Simulation summary

iridium antimonide (IrSb₂) (P2₁/c, #14) by DFT (r2SCAN) => total magnetic moment per atom 0.0 μB per atom
zircon-type DyVO₄ by hybrid DFT (HSE06) (remark: 4f levels left out) => calculated lowest direct bandgap 4.48 eV, calculated band-gap energy (incl. SOC) 4.48 eV [lab value: optical gap 3.72 eV (roughly, at an unstated temperature, by diffuse reflectance, on a polycrystal)]